tetragonal BaO15Sr4V5 (P4/mmm) was studied in PBE+U, where its formation energy per atom equals -2.9 eV per atom. rhombohedral Na2O6Pt (R-3) was studied in LAK (remark: doubtful), where its effective mass of electrons equals 1.15 m_0. Within DFT (LDA), monoclinic SSe3Sn4 (Cc) (remark: doubtful: it includes the strain energy of another functional's geometry) is found to have a relative energy E_rel (reference: Pm ordering) of -1.102 meV atom⁻¹. Within PET-MAD-S 1.6 (machine-learned potential), orthorhombic AsBrInTl (Fmmm) ((001) plane strained biaxially by +3%) is found to have a strain energy of 8.714 meV atom⁻¹ and an average in-plane stress (tensile positive) of 1.505 GPa. orthorhombic Hf3Zr (Pmm2) was studied in DFT (LDA), where its mean atomic volume equals 21 Å^3/atom. Within revTPSS, a 2D slab of GST124 (GeSb2Te4) (remark: doubtful) is found to have an ionisation energy of 4.5 eV. Within rev-vdW-DF2, AgP2VSe6 (C2) is found to have a unit cell dimension a of 6.354 Å, a b-axis lattice constant of 11.06 Å, a c-axis lattice parameter of 6.917 Å, a volumetric mass density of 4.965 g/cc, an average distance from each atom to its closest neighbor of 2.327 Å and a conventional unit cell angle β of 107.1 °. When it is measured, a = 6.34, b = 11.02, c = 6.982 Å (on the paper's own axes). monoclinic hafnium oxide ((100) in-plane biaxial strain of -1.5%, no out-of-plane cell relaxation) was studied in PBE0, where its computed electronic band gap equals 6.3 eV. Experimentally, unstrained HfO2 (monoclinic, P21/c) has a band gap of 6.0 eV (approximate). Within DFT-r2SCAN, hexagonal PbTi3 (P6_3/mmc) is found to have a computed electronic band gap of 0.0 eV. cubic MnPdRhSn (F-43m) (at a pressure of 15 GPa) was studied in WC, where its mean atomic volume equals 15 Å^3/atom. hexagonal Laves phase Os2Y was studied in DFT-PBEsol, where its mean atomic volume equals 18 Å^3/atom. Within DFT-PBEsol, orthorhombic LiMnO4Rh (Imma) (-2% uniaxial strain parallel to [100]) is found to have a magnetic moment per atom of 0.4 μB/atom. cubic BaO6SrZr2 (Fm-3m) was studied in MS2, where its computed electronic band gap equals 3.6 eV. Within PET-MAD-S 1.6 (machine-learned potential), orthorhombic SiSn (Pmma) is found to have a wavenumber of the lowest-lying optical phonon at the Brillouin zone centre (negative if imaginary) of 78.20 cm⁻¹. cubic KNaNbO6Sb (F-43m) ((110) plane strained biaxially by -1.5%) was studied in DFT-PBEsol (remark: doubtful), where its hole effective mass (harmonic mean over directions) equals 1.416 m_0. Within r2SCAN+D3(BJ), trigonal Ga2NP (P3m1) is found to have a density of states N(E) averaged over approximately E_F ± 0.4 eV of 0.151 states/eV per atom.